Cd3BeS4 (Pmn2_1) was studied in r2SCAN+rVV10, where its volume equals 21.8 Å³ per atom. Experiment gives NiNb2O6 (Pbcn) a volume of 11.09 Å³/atom (diffraction). Within r2SCAN+U, NiNb2O6 (P-31m) is found to have a volume of 11.3 Å³ per atom. Within DFT-r2SCAN, Pr2NiMnO6 (P2_1/c) is found to have an energy of formation of -2.77 eV per atom. Within DFT-r2SCAN, LaYO3 (P3m1) is found to have a calculated band gap of 4.47 eV. Within r2SCAN+U, LiCr2O4 (P4122) is found to have a largest atomic moment of 2.42 μB, a magnetisation of 0.86 T and a lead of parallel spins over the best other order of 7 meV per magnetic atom. BaCaCdP2 (Cmc2_1) was studied in DFT-HSE06, where its net moment equals 0.00 μB per atom. W4MoC5 (P-6m2) was studied in DFT-r2SCAN, where its volume equals 10.4 Å³ per atom. Rb2SnAs2 (Ibam) was studied in DFT-r2SCAN, where its energy of formation equals -0.55 eV per atom. Hf6B3Te4 (R-3m) was studied in r2SCAN+rVV10, where its density equals 10.31 g/cm³, its energy above competing phases equals 80 meV/atom, its cohesive energy equals 6.15 eV/atom and its states at Fermi level equals 0.53 per eV per atom. Ca5IrCd4 (P-1) was studied in DFT-r2SCAN, where its net moment equals 0.00 μB per atom. Measurements on Ba2LaRuO6 (C2/m) find an ordered moment of 1.96 μB (for Ru, give or take 0.1, by neutron diffraction). Ba2LaRuO6 (C2/m) was studied in DFT-PBE, where its largest atomic moment equals 1.50 μB, its magnetisation equals 0.00 T and its lead of parallel spins over the best other order equals -54 meV per magnetic atom. Ru3Ga2Ge3 (P-4n2) was studied in DFT-r2SCAN, where its volume equals 14.8 Å³ per atom. Gd2LuRhS6 (P2_1/c) was studied in DFT-r2SCAN, where its calculated least direct gap equals 1.26 eV. SrPdSb (Pnma) was studied in r2SCAN+rVV10, where its energy of formation equals -0.99 eV per atom. Within DFT-PBE, V4Mo3Cr2Sn (Cm) is found to have a volume of 14.4 Å³ per atom. Zr2B (P6_3/mmc) was studied in DFT-r2SCAN, where its energy of formation equals -0.50 eV per atom. Within optB86b-vdW, CuSnF8 (Cmmm) is found to have a volume of 14.5 Å³ per atom. Rb2PtC2 (P-3m1) was studied in r2SCAN+rVV10, where its calculated least direct gap equals 1.22 eV. W2CoB (Cmcm) was studied in DFT-r2SCAN, where its bulk modulus equals 291 GPa. Within DFT-r2SCAN, Pd2PbBi (P-6m2) is found to have a mismatch between the filled Pd d states and copper's of 0.16 eV. CaBe2N2 (Pnma) was studied in DFT-r2SCAN, where its calculated least direct gap equals 2.94 eV. Within DFT-r2SCAN, Co9H (P-3m1) is found to have a largest atomic moment of 1.98 μB, a magnetisation of 0.00 T, a size of the spin polarisation at Fermi level of 0.0 % and a lead of parallel spins over the best other order of -10 meV per magnetic atom. When ZrPtSi (Pnma) is measured, the volume is 16.17 Å³/atom (295 K, diffraction). ZrPtSi (Pnma) (compare: mixture) was studied in RPBE, where its volume in RPBE equals 16.82 Å³ per atom and its formation energy in RPBE equals -1.145 eV per atom. W3Tc (Pm-3n) was studied in DFT-PBE, where its net moment equals 0.00 μB per atom.